First-principles data

In experiments on AgScO2 (R-3m), the optical gap is 3.8 eV (powder, diffuse reflectance). When AgScO2 [P63/mmc] is calculated with PBEsol, the theoretical bandgap is 2.21 eV.

When KLi2Sb [Fm-3m] is calculated with PBE0@PBE, the theoretical bandgap is 2.69 eV.

We ran PBEsol on Mg₂SrN₂ [P3̄m1, #164] and found that its theoretical bandgap is 1.81 eV.

We ran GW (G0W0 from PBE) on Al₂NP [Pmc2₁, #26] and found that its theoretical bandgap is 1.57 eV.

In experiments on unstrained WC (P-6m2), the band gap is 0 eV (a metal, no gap). We ran PBE on δ-tungsten carbide (+3% biaxial strain in the (0001) plane) and found that its theoretical bandgap is 0.00 eV.

When B₂NP [P4̄m2, #115] is calculated with optB88-vdW, the theoretical bandgap is 0.74 eV.

As measured, KLaS2 (R-3m) has a band gap of 3.82 eV (doped, band edge in photoluminescence excitation). When potassium lanthanum sulfide (KLaS₂) [R3̄m, #166] (+4.5% biaxial strain in the (0001) plane) is calculated with PBEsol+D3(BJ), the theoretical bandgap is 2.56 eV.

We ran GW (G0W0 from PBE) on magnesium sulfide (MgS) [Fm3̄m, #225] (on the lattice of MgSe) and found that its theoretical bandgap is 3.82 eV.

We ran PBE on VZr₂N₃ [P3̄m1, #164] (remark: doubtful) and found that its theoretical bandgap is 0.00 eV.

Experiment gives unstrained GaInP2 (alloy, F-43m) a band gap of 1.9 eV (295 K). When GaInP₂ [P3m1, #156] (+3.6% uniaxial strain along [0001], other dimensions held) is calculated with WC, the theoretical bandgap is 0.34 eV.

When antiperovskite CdNi₃N (+1% biaxial strain in the (001) plane) is calculated with PBEsol, the theoretical bandgap is 0.00 eV.

In experiments on unstrained MoP (P-6m2), the band gap is 0 eV (a metal, no gap). When molybdenum phosphide (MoP) [P6̄m2, #187] (-0.75% uniaxial strain along [1-100]) is calculated with PBEsol, the theoretical bandgap is 0.00 eV.

We ran HSE06 on LaI [P63/mmc] and found that its theoretical bandgap is 0.00 eV.

Experimentally, BeTe (zinc blende, F-43m) has a band gap of 2.8 eV (300 K, indirect, optical reflection). We ran LDA (VWN) on wurtzite beryllium telluride and found that its theoretical bandgap is 2.15 eV.

When SnPtTi [F4̄3m, #216] (on the lattice of TiPtGe) is calculated with PBEsol0, the theoretical bandgap is 2.45 eV.

We ran LDA on Cu3VSe4 [I-43m] and found that its theoretical bandgap is 0.00 eV.